Simulation summary

We ran HSEsol on a (11-20)-oriented film of KYbS₂ (t ≈ 8 Å, outermost K atoms replaced with Cs) (remark: 4f levels left out) and found that its theoretical band gap is 3.26 eV.
When vanadium-site Ir in rutile vanadium dioxide (site fraction 1/8) is calculated with HSEsol (remark: doubtful: the cell isn't fully relaxed), the density of states within about 0.4 eV of the Fermi energy is 0.026 states/eV per atom, the near-EF spin polarization is 91.68 %, the net spin magnetisation per cell is 6 μB and the maximum site-projected spin moment is 1.190 μB.
When Mg-site Al (site 1 of 3) in Mg₃Ga₂SnO₈ [Cm] (site fraction 1/6) is calculated with GGA-PBEsol, the substitution energy E_sub is -0.39 eV.
When S substituting for Sb in CdGaSbSe [R3m] (1 in 13) is calculated with SevenNet-l3i5 (machine-learned potential), the substitution energy E_sub is -0.35 eV.
When Ba₂In₇Al [P-4m2] is calculated with r²SCAN, the density of states within about 0.4 eV of the Fermi energy is 0.273 states/eV per atom.
We ran MS1 on Sc substituting for La in LaCuO3 [R-3c] (1 in 8) and found that its density of states within about 0.4 eV of the Fermi energy is 0.246 states/eV per atom.
We ran r²SCAN on the (10-10) facet of Pt₅Ni [P-62m] (8.1 Å slab) and found that its magnetic moment is 0.62 μB/atom.
We ran GGA-PBEsol on Ti₂RuAl₃ [P6₃/mmc] and found that its enthalpy of formation is -0.47 eV per atom.
When a (110)-oriented film of Ta₃W (t ≈ 9 Å, outermost W atoms replaced with Re) is calculated with HISS, the theoretical band gap is 0.00 eV.
When the (10-10) facet of YPd₂Si [P6₃/mmc] (7.3 Å slab) is calculated with HISS, the electron work function is 3.67 eV.
We ran GGA-PBEsol on Zr2AgZn6 [P6/mmm] and found that its density of states within about 0.4 eV of the Fermi energy is 0.493 states/eV per atom.
When Mg₂Y₃ [P4/mmm] is calculated with PET-MAD-S 1.6 (machine-learned potential), the min. optical phonon freq. at Γ (imag. as negative) is 52.23 cm-1.
We ran MVS on the (101) facet of Sc₈InS₄ [I4/m] (3.4 Å slab) and found that its density of states within about 0.2 eV of the Fermi energy is 1.216 states/eV per atom.
When the neutral O interstitial in ScRuGa₅ [P4/mmm] (supercell size: 28 atoms) is calculated with r²SCAN, the density of states within about 0.4 eV of the Fermi energy is 0.335 states/eV per atom.
We ran r2SCAN+rVV10 on the (100) facet of LaFeSi₃ [I4mm] (8.3 Å slab) and found that its density of states within about 0.2 eV of the Fermi energy is 0.587 states/eV per atom.
We ran GGA-PBEsol on the (10-10) surface of TaMoFe4 [P-3m1] (4.0 Å film) and found that its average distance from each atom to its closest neighbor is 2.395 Å, its slab thickness between the outermost nuclei is 2.757 Å and its shortest interatomic distance is 2.317 Å.
When a 2D sheet of scandium tantalate (ScTaO₄) [P2/m] (2-layer) is calculated with r²SCAN, the ionization potential is 8.34 eV.
When a neutral Ca monovacancy (site 1 of 4) in Ca₄AuAgN₂ [Pm] (supercell size: 32 atoms) is calculated with SG4, the theoretical energy separation between the highest filled and lowest empty states is 0.000 eV.
We ran vdW-DF2 on HfZrCoNi [Amm2] (remark: doubtful: it includes the strain energy of another functional's geometry) and found that its enthalpy of formation is -0.41 eV per atom.
We ran r²SCAN on P substituting for S in Li4SSe [P4/mmm] (1 in 4) and found that its net spin magnetisation per cell is 1 μB and its maximum site-projected spin moment is 0.325 μB.
When Ga-site Zn (site 1 of 2) in Sc₃GaO₆ [R-3] (site fraction 1/4) is calculated with GGA-PBEsol, the net spin magnetisation per cell is 1 μB and the maximum site-projected spin moment is 0.142 μB.
When Pb-site Ge (next to 6 S) in MgPb₃S₂Se₂ [R3m] (site fraction 1/12) is calculated with PET-MAD-S 1.6 (machine-learned potential), the substitution energy E_sub is 1.13 eV.
We ran rMS-RPBEl on the (001) facet of MgRh₄Se₈ [F-43m] (15.6 Å slab) and found that its electron work function is 5.30 eV.
When BaZrN₂ [I-42d] is calculated with GW (G0W0 from r2SCAN), the theoretical maximum gap around the Fermi energy is 2.797 eV and the theoretical energy separation between the highest filled and lowest empty states is 2.797 eV. In experiments on BaZrN2 (P4/nmm), the band gap is 1.97 eV (polycrystal, optical absorption edge).